How well do first-principles methods describe Ho2CoGa8 (P4/mmm)?

### Lattice constant c
| source | value | notes |
|---|---|---|
| DFT-PBE | 11.1 Å | calculated |
| lab | 10.994 Å | tetragonal Ho2CoGa8 type, 300 K, powder XRD |

### Lattice constant a
| source | value | notes |
|---|---|---|
| DFT-PBE | 4.231 Å | calculated |
| lab | 4.219 Å | tetragonal Ho2CoGa8 type, 300 K, powder XRD |